DFT results

crystal & symmetry & case & theory & remark & result & lab value \\
\hline
AgCuCdSiTe$_4$ & I-4 & - & DFT-HSE06 & - & cell volume per atom 29.9 A^3/atom & - \\
Mn$_3$Co$_8$Si$_5$ & Pm-3m & - & DFT-r2SCAN & - & cell volume per atom 10.8 A^3/atom & - \\
In2GeTe & I-42d & - & r2SCANh & - & enthalpy of formation -0.27 eV atom⁻¹ & - \\
Zr4MnCu & P4/mcc & - & DFT-r2SCAN & - & elongation of the crystal's equilibrium form 1.015; Wulff shape flatness 1 & - \\
Cu$_2$HgSiTe$_2$S$_2$(100) slab & C2 & - & HSE06, as a correction to r2SCAN+rVV10 & - & HSE06 depth of the valence band maximum below the vacuum level 4.94 eV; depth of the HSE06 conduction band edge below the vacuum level at the most stable surface 3.89 eV & - \\
Ag$_4$Zn$_3$Al$_2$ & P-1 & S interstitial & DFT-r2SCAN & with the framework broken & single-atom sulfur binding energy in the host -1.10 eV & - \\
Nd$_2$Fe$_{12}$P$_7$ & P-6 & - & DFT-r2SCAN & - & cell volume per atom 13.2 A^3/atom & volume = 13.16 Å³/atom (diffraction) \\
VPd & P4/mmm & - & DFT-PBEsol & - & compression modulus 223 GPa & - \\
MnSn & P6/mmm & (20-21) surface & DFT-r2SCAN & - & E$_{surf}$ 0.98 J/m² & - \\
Ag$_2$MgSnTe$_4$ & I-42m & - & DFT-HSE06 & - & calculated E$_g$^dir 0.84 eV; calculated energy gap including spin-orbit interaction 0.61 eV & - \\
Ca2Cu17 & R-3m & - & DFT-r2SCAN & - & cell volume per atom 13.5 A^3/atom & - \\
Au3Pb2 & Fdd2 & (331) surface & r2SCAN+rVV10 & - & E$_{surf}$ 0.82 J/m² & - \\
MnPd$_5$Sb & P4/mmm & - & DFT-r2SCAN & - & enthalpy of formation -0.43 eV atom⁻¹ & - \\
Chevrel-phase Mo$_3$Se$_4$(21-31) slab & - & - & r2SCAN+rVV10 & - & work function Φ 5.28 eV & - \\
BaPt$_4$As$_6$ & C2/c & temperature: 300 & Boltzmann equation in r2SCAN & - & lattice thermal conductivity (κ$_{xx}$ + κ$_{yy}$ + κ$_{zz}$)/3 at room temperature (r2SCAN, BTE) 9.05 W/(m·K); 300 K lattice thermal conductivity (LTC) in the lowest-κ direction from r2SCAN Boltzmann transport calculations 8.33 W/(m·K); κ$_L$ anisotropy (max/min) at room temperature from the r²SCAN phonon BTE 1.17; mean phonon Γ/ω at room temperature (r2SCAN BTE) 0.45 %; coherence fraction κ$_C$/(κ$_P$ + κ$_C$) at room temperature from r2SCAN BTE calculations 1.36 % & - \\
KZnBi & P-6m2 & - & r2SCAN+rVV10 & - & volumetric mass density 5.25 g cm⁻³; decomposition energy (negative if stable) 14 meV atom⁻¹; atomization energy per atom 2.06 eV atom⁻¹; DOS at the Fermi level 0.02 per eV per atom & - \\
HfZrCoAs(001) slab & P2$_1$/m & - & DFT-r2SCAN & - & work function Φ 2.58 eV & - \\
Gd$_5$Pb$_3$ & P6$_3$/mcm & - & r2SCAN+rVV10 & - & modulus of rigidity 36 GPa; Young modulus 89 GPa & - \\
layered Li$_2$Ti$_3$O$_7$(110) slab & - & - & DFT-r2SCAN & - & E$_{surf}$ 0.83 J/m² & - \\
Ni$_{31}$Ir & I4/mmm & - & DFT-r2SCAN & - & modulus of rigidity 110 GPa; Young modulus 283 GPa & - \\
AgCuCdSiS$_4$(116) slab & I-4 & - & DFT-r2SCAN & - & E$_{surf}$ 0.52 J/m² & - \\
Zn$_2$SnGeN$_4$ & Pmn2$_1$ & - & DFT-HSE06 & - & calculated band gap E$_g$ 1.98 eV & - \\
LaFeTeO$_6$ & P-31c & - & DFT-HSE06 & - & largest local moment 4.06 μ_B; magnetization 0.00 T; energy gain of the FM state over the most stable alternative spin configuration -2 meV per magnetic atom & - \\
Hf3As2 & Pnma & - & DFT-r2SCAN & - & cell volume per atom 19.4 A^3/atom & - \\
V$_2$Al$_3$ & P4/m & - & DFT-r2SCAN & - & compression modulus 145 GPa & - \\
Pt$_4$Te$_3$Cl$_4$(011) slab & P-1 & - & r2SCAN+rVV10 & - & electron affinity E$_{ea}$ calculated with a semilocal XC functional 5.17 eV; semilocal ionization energy 5.64 eV & - \\
wurtzite GaN & P63mc & - & r2SCAN+rVV10 & - & modulus of rigidity 114 GPa; Young modulus 287 GPa & shear modulus = 121 GPa (hexagonal, Voigt average of measured single-crystal stiffnesses), Young's modulus = 305 GPa (hexagonal, Voigt average of measured single-crystal stiffnesses) \\
calcite-type InBO$_3$ & - & - & DFT-HSE06 & - & enthalpy of formation -2.14 eV atom⁻¹ & - \\
SrCa7Ta12O38 & R3 & - & r2SCANh & - & enthalpy of formation -3.20 eV atom⁻¹ & - \\
Fe5Ni7 & P4/mmm & - & r2SCAN+rVV10 & - & enthalpy of formation -0.11 eV atom⁻¹ & - \\
Si$_2$BAs & I-42d & - & DFT-HSE06 & - & calculated E$_g$^dir 0.63 eV; calculated energy gap including spin-orbit interaction 0.58 eV & - \\
ZnAl$_2$Te$_4$ & I-4 & - & DD-r2SCANH with spin-orbit coupling & - & calculated band gap E$_g$ 2.46 eV & - \\